Computed values

Task: estimate the DFT (r2SCAN) result for tetragonal ScAuTe2 in I-42d.
Answer: volume per atom 33 Å3/atom

In experiments on AlMn2B2 (Cmmm), the volume is 9.35 Å³/atom (diffraction).
Task: estimate the DFT (r2SCAN) result for AlMn2B2 MAB phase in Cmmm.
Answer: volume per atom 9 Å3/atom

Task: estimate the MACE-MPA-0 (machine-learned potential) result for tetragonal Co4FeV3 in I4/mmm (under an applied pressure of 5 GPa).
Answer: volume per atom 11 Å3/atom

In the lab, unstrained Ni2Si (Pnma) shows a volume of 10.92 Å³/atom (diffraction).
Q: What does DFT (r2SCAN) give for orthorhombic Ni2Si in Pnma (ε_biax = -2.25% in the (100) plane)?
A: The volume per atom is 11 Å3/atom.

Task: estimate the DFT-PBEsol result for UCu2P2 in P-3m1 (+1.5% biaxial strain in the (10-10) plane).
Answer: volume per atom 16 Å3/atom

Experimentally, FeCl3 (R-3) has a volume of 23.04 Å³/atom (diffraction).
Task: estimate the rev-vdW-DF2 result for BiI3-type FeCl3 (remark: not the ground state).
Answer: volume per atom 23 Å3/atom

Task: estimate the DFT (r2SCAN) result for monoclinic Cu4Ba3Sb4 in C2/m (under an applied pressure of 4 GPa).
Answer: volume per atom 25 Å3/atom

Q: What does r²SCAN+D3(BJ) give for α-N in Pa-3 (remark: doubtful: two programs disagree under rev-vdW-DF2)?
A: The volume per atom is 20 Å3/atom.

Q: What does DFT-PBEsol give for orthorhombic Al2NiNd in Cmcm (-2% [001] uniaxial strain)?
A: The volume per atom is 18 Å3/atom.

Q: What does DFT-PBEsol give for cubic BiRhSe in P213?
A: The volume per atom is 21 Å3/atom.

Task: estimate the DFT (r2SCAN) result for CaMg3La2Ni4 in C222.
Answer: volume per atom 21 Å3/atom

Q: What does HISS give for tetragonal GaAg2Ca3 in P4/mmm (ε_biax = +1% in the (100) plane)?
A: The volume per atom is 26 Å3/atom.

Q: What does PET-OMat-S (machine-learned potential) give for tetragonal Al5Ti4Sc in P4/mmm?
A: The volume per atom is 17 Å3/atom.

As measured, TiCaO3 (Pnma) has a volume of 11.18 Å³/atom (298 K, diffraction).
Q: What does DFT (r2SCAN) give for orthorhombic TiCaO3 in Pnma?
A: The volume per atom is 11 Å3/atom.

Task: estimate the DFT-PBEsol result for monoclinic Ni3CuCa8 in Pm.
Answer: volume per atom 28 Å3/atom

Task: estimate the PET-MAD-S 1.6 (machine-learned potential) result for BaOsGeO6 in P312.
Answer: volume per atom 15 Å3/atom

Task: estimate the SG4 result for IrSn8 in P-62m.
Answer: volume per atom 25 Å3/atom

Q: What does PET-OMat-S (machine-learned potential) give for rhombohedral In4BAs3Sb2 in R3m (ε_biax = +1% in the (11-20) plane)?
A: The volume per atom is 29 Å3/atom.

Task: estimate the PET-OMat-S (machine-learned potential) result for trigonal AuPtSb2 in P-3m1.
Answer: volume per atom 23 Å3/atom

Task: estimate the SevenNet-0 (machine-learned potential) result for CuPbF6 in P3 (remark: doubtful: it relaxed to a cell whose proportions differ from the given one's by over 8%).
Answer: volume per atom 16 Å3/atom

Measurements on Sb2Se2Te (R3m) find a volume of 28.79 Å³/atom (diffraction).
Q: What does HSE06+D3 give for Sb2Se2Te in R-3m?
A: The volume per atom is 29 Å3/atom.

Experimentally, GeSe (Pnma) has a volume of 22.57 Å³/atom (diffraction).
Q: What does DFT-PBEsol give for rock-salt GeSe in Fm-3m?
A: The volume per atom is 22 Å3/atom.

Task: estimate the DFT (r2SCAN) result for Ga5N3As2 in I4/mmm.
Answer: volume per atom 14 Å3/atom

Q: What does PET-OMat-S (machine-learned potential) give for monoclinic In3YLa2S6 in C2/m (ε_biax = +0.75% in the (010) plane)?
A: The volume per atom is 28 Å3/atom.

Task: estimate the DFT (r2SCAN) result for Ag4Sn3Se8 in R-3m.
Answer: volume per atom 25 Å3/atom

Task: estimate the DFT-PBEsol result for rhombohedral InMg2SbO6 in R3 (-1% [0001] uniaxial strain).
Answer: volume per atom 11 Å3/atom

In the lab, unstrained SiC (8-layer polytype, P63mc) shows a volume of 10.34 Å³/atom (diffraction).
Task: estimate the DFT (LDA) result for 8H-SiC (ε_biax = -1.6% in the (11-20) plane).
Answer: volume per atom 10 Å3/atom

Task: estimate the DFT-PBEsol result for PbSi5Ge6 in P3m1 (at 1 GPa).
Answer: volume per atom 22 Å3/atom

Task: estimate the hybrid DFT (HSE06) result for rhombohedral MoLu6O12 in R-3.
Answer: volume per atom 13 Å3/atom

Q: What does hybrid DFT (HSE06) give for Ti3C2As in P63/mmc (-2% biaxial strain in the (10-10) plane)?
A: The volume per atom is 12 Å3/atom.

Task: estimate the DFT-PBEsol result for Li4Sr4As3P in Pm (at 2 GPa).
Answer: volume per atom 21 Å3/atom

Q: What does rev-vdW-DF2 give for monoclinic MoWTaS6 in Cm (ε_biax = -2% in the (001) plane)?
A: The volume per atom is 18 Å3/atom.